## FeIn2GaO6 (space group #146)
r2SCANh results
theoretical smallest direct band-gap energy Eg,dir: 3.14 eV
crystal density: 6.71 g/cc
signed distance to the hull of all other phases (positive above): 56 meV/atom

## PbSb2O6-type calcium metaantimonate (space group #162)
HSE06 results
theoretical smallest direct band-gap energy Eg,dir: 5.10 eV

## Ba3Tb2O4(O2)2 (space group #64)
HSE06 results
remark: 4f levels left out
theoretical smallest direct band-gap energy Eg,dir: 3.88 eV

## SrPbO3 (strontium plumbate) (space group #148)
HSE06 results
theoretical smallest direct band-gap energy Eg,dir: 2.98 eV
expt.: SrPbO3 (Pnma): band gap = 1.76 eV (optical)

## InGaAs2 (space group P-42c)
HSE06 results
theoretical smallest direct band-gap energy Eg,dir: 0.70 eV
theoretical fundamental gap including spin–orbit effects: 0.59 eV
expt.: Ga0.5In0.5As (alloy, F-43m): band gap = 0.75 eV, band gap = 0.81 eV

## Chevrel-phase MgMo3Se4 (space group #2)
HSE06 results
theoretical smallest direct band-gap energy Eg,dir: 1.83 eV

## ZnBeGe2N4 (space group I-4)
B3LYP results
theoretical smallest direct band-gap energy Eg,dir: 4.07 eV
theoretical fundamental gap including spin–orbit effects: 4.06 eV
crystal density: 5.46 g/cc
signed distance to the hull of all other phases (positive above): 45 meV/atom

## Sr2CoAlO5 (space group Ima2)
HSE06 results
theoretical smallest direct band-gap energy Eg,dir: 2.49 eV

## Rb2TlPt3Ir3B7N7Te12 (space group #143)
HSE06 results
theoretical smallest direct band-gap energy Eg,dir: 0.56 eV

## Zn2PtO4 (space group #11)
HSE06 results
theoretical smallest direct band-gap energy Eg,dir: 3.38 eV
theoretical fundamental gap including spin–orbit effects: 3.34 eV
crystal density: 8.27 g/cc
signed distance to the hull of all other phases (positive above): 19 meV/atom

## Mg2Sc2Te5 (space group P63/mmc)
r2SCAN results
theoretical smallest direct band-gap energy Eg,dir: 1.84 eV

## MgHfN2 (space group #166)
r2SCAN results
theoretical smallest direct band-gap energy Eg,dir: 2.77 eV

## Ag3TaF8 (space group C2/c)
HSE06 results
theoretical smallest direct band-gap energy Eg,dir: 4.14 eV

## LiAl2O2N (space group Pnnm)
r2SCAN+rVV10 results
theoretical smallest direct band-gap energy Eg,dir: 4.78 eV

## Ba3AcMnFeTi2O12 (space group #141)
HSE06 results
theoretical smallest direct band-gap energy Eg,dir: 3.12 eV

## Pb2LaCl2F5 (space group #63)
r2SCAN+rVV10 results
theoretical smallest direct band-gap energy Eg,dir: 4.56 eV

## Ag2Cd2P3S9 (space group #5)
HSE06 results
theoretical smallest direct band-gap energy Eg,dir: 2.85 eV
crystal density: 3.52 g/cc
signed distance to the hull of all other phases (positive above): 6 meV/atom

## Cu3Mg2SbO6 (space group C2/m)
HSE06 results
theoretical smallest direct band-gap energy Eg,dir: 2.51 eV
theoretical fundamental gap including spin–orbit effects: 2.49 eV
crystal density: 5.30 g/cc
signed distance to the hull of all other phases (positive above): -46 meV/atom

## MnO2 (space group Pbca)
r2SCANh results
theoretical smallest direct band-gap energy Eg,dir: 2.03 eV
crystal density: 5.08 g/cc
signed distance to the hull of all other phases (positive above): 45 meV/atom
expt.: MnO2 (P42/mnm): band gap = 0.26 eV (powder); MnO2 (β, P42/mnm): density = 5.03 g/cm³

## Sc2Cr3O12 (scandium chromate) (space group #2)
HSE06 results
theoretical smallest direct band-gap energy Eg,dir: 3.83 eV

## orthorhombic calcium titanate (space group #62)
HSE06 results
theoretical smallest direct band-gap energy Eg,dir: 3.95 eV
crystal density: 4.08 g/cc
signed distance to the hull of all other phases (positive above): -16 meV/atom
expt.: smallest direct gap = 3.5 eV (orthorhombic perovskite, Gamma-Gamma, approximate), density = 4 g/cm³

## Be2SeS (space group #26)
HSE06 results
theoretical smallest direct band-gap energy Eg,dir: 3.89 eV
crystal density: 3.43 g/cc
signed distance to the hull of all other phases (positive above): 21 meV/atom

## MgCoSc2SbI4 (space group #156)
HSE06 results
theoretical smallest direct band-gap energy Eg,dir: 1.46 eV
theoretical fundamental gap including spin–orbit effects: 1.14 eV

## La3InTe5 (space group #63)
HSE06 results
theoretical smallest direct band-gap energy Eg,dir: 0.82 eV
theoretical fundamental gap including spin–orbit effects: 0.47 eV

## K2MgZnAs2 (space group #72)
HSE06 results
theoretical smallest direct band-gap energy Eg,dir: 1.76 eV

## GdSnI8O23Cl (space group #1)
HSE06 results
theoretical smallest direct band-gap energy Eg,dir: 4.07 eV

## SrSiO3 (space group Pm-3m)
HSE06 results
theoretical smallest direct band-gap energy Eg,dir: 5.41 eV
theoretical fundamental gap including spin–orbit effects: 4.73 eV

## Li4WO5 (space group #2)
r2SCAN+U results
theoretical smallest direct band-gap energy Eg,dir: 4.14 eV
theoretical fundamental gap including spin–orbit effects: 4.02 eV
expt.: optical gap = 4.12 eV (powder, absorption onset in UV-Vis diffuse reflectance)

## Si14B4C17 (space group #160)
HSE06 results
theoretical smallest direct band-gap energy Eg,dir: 2.39 eV
crystal density: 3.04 g/cc
signed distance to the hull of all other phases (positive above): 90 meV/atom

## Cs6Mg5As4S2 (space group Ibam)
HSE06+D3 results
theoretical smallest direct band-gap energy Eg,dir: 2.44 eV
theoretical fundamental gap including spin–orbit effects: 2.32 eV
crystal density: 4.20 g/cc
signed distance to the hull of all other phases (positive above): 15 meV/atom

## Gd5Sc3O12 (space group #148)
HSE06 results
theoretical smallest direct band-gap energy Eg,dir: 5.49 eV
theoretical fundamental gap including spin–orbit effects: 5.45 eV

## V2Mo2O11 (space group #12)
HSE06 results
theoretical smallest direct band-gap energy Eg,dir: 2.28 eV